Simulation summary

Sb2SeTe2 [R3m], sheet, 2 layers; HSE06@PBE; computed bandgap 0.60 eV; vs observed: bulk Sb2SeTe2 (alloy, R-3m): band gap = 0.24 eV (300 K, infrared transmission)
rhombohedral lanthanum aluminum oxide [R-3c]; SevenNet-l3i5 (machine-learned potential); formation energy per atom -3.32 eV per atom; vs observed: formation enthalpy = -1801.6 kJ/mol (perovskite, 298 K)
geikielite (magnesium metatitanate), (0001) facet, 18.5 Å slab; HSE03; computed bandgap 4.99 eV; vs observed: bulk MgTiO3 (geikielite, R-3): band gap = 3.7 eV
Ni3Ga, (111) thin film, thickness of about 8 Å, with substitution of the outermost Ga by Si; PBEsol; mean nearest-neighbor separation 2.425 Å; height difference Δz between the highest and lowest atoms 6.015 Å; distance from a substituent to the closest unsubstituted atom of the slab 2.392 Å
Bi2Te2Se [R3m], 2D sheet, 2-layer; LDA (remark: doubtful); IP 5.76 eV
ordered W0.5Mo0.5Te2 [Pmmn]; r2SCAN (remark: doubtful: it includes the strain energy of another functional's geometry); formation energy per atom -0.19 eV per atom
TiMoCo [Ima2], Ni substituting for Co, 1 in 8; PBEsol; DOS within ~0.4 eV of EF 1.062 states/eV per atom
Heusler LuCu2In [Fm-3m]; PBE; DOS within ~0.4 eV of EF 0.351 states/eV per atom
(110)-oriented CsCl-type SrCd surface, 16.9 Å slab; r2SCAN; DOS within ~0.2 eV of EF 0.831 states/eV per atom
(11-20)-oriented ordered Cd0.5Hg0.5Te surface [P3m1], 9.2 Å slab; r2SCAN; surface formation energy 0.17 J m-2
TiSnSi2O8 [P3m1]; PBE (remark: doubtful: it includes the strain energy of another functional's geometry); alloy formation enthalpy from the P3m1 parent compounds TiSi3O8 and TiSn3O8 -4.494 meV/atom
NbSiC2 [P3m1], substitutional As on the C site (next to 4 Si), sublattice concentration 1/16; PBE; substitution energy E_sub 1.29 eV
Ti3CrN4 [Pm-3m]; MACE-MPA-0 (machine-learned potential); formation energy per atom -1.43 eV per atom
lonsdaleite (carbon) [P6_3/mmc], (0001) facet, hydrogen-terminated film, 12.5 Å thick; LDA; computed bandgap 2.44 eV; vs observed: bulk C (diamond): band gap = 5.47 eV (near room temperature)
Pb2SSe [R-3m], As substituting for Se, 1 in 7; SevenNet-l3i5 (machine-learned potential); substitution energy E_sub 1.04 eV
tin(IV) nitride (Sn3N4) [P31c], neutral N monovacancy (site 4 of 4), 28-atom simulation cell; PBEsol (remark: doubtful); net spin magnetisation per cell 0.081 Bohr magnetons; largest local spin magnetic moment μ_spin 0.008 Bohr magnetons
ordered Mg0.125Zn0.875O [P3m1], neutral H at an interstitial site, 48-atom simulation cell; PBEsol; maximum displacement of a host atom from its unrelaxed position 0.860 Å
TiPt3SSe7 [Pm], substitutional P on the Se site (site 2 of 7), sublattice concentration 1/14; PBE+D3(BJ); DOS within ~0.4 eV of EF 0.236 states/eV per atom
BaSr3Sn4O12 [P-42m]; PBEsol (remark: doubtful: it includes the strain energy of another functional's geometry); alloy formation enthalpy from the I4/mcm parent compounds SrSnO3 and BaSnO3 6.952 meV/atom
(100)-oriented SbSe3 surface [P4/mmm], 11.6 Å slab; r2SCAN; DOS within ~0.2 eV of EF 0.497 states/eV per atom
(11-20)-oriented ordered PbSe0.5Te0.5 surface [R-3m], 4.4 Å slab; PBEsol; mean nearest-neighbor separation 2.871 Å; z_max − z_min of the slab's atomic positions 2.362 Å; minimum nearest-neighbour distance 2.821 Å
Zr2HfTiGe4Si4 [C2]; PBEsol; DOS within ~0.4 eV of EF 0.339 states/eV per atom; alloy formation enthalpy from the C2 parent compounds ZrTiGe2Si2 and ZrHfGe2Si2 0.209 meV/atom
TiAsCl, 2D sheet; LDA (remark: doubtful); electron affinity (EA) 4.62 eV
NaAgCl2 [P4/mmm]; PBEsol; lattice parameter a 3.896 Å; c lattice constant 5.494 Å; mass density 4.016 g/cm3; mean nearest-neighbor separation 2.747 Å; minimum nearest-neighbour distance 2.747 Å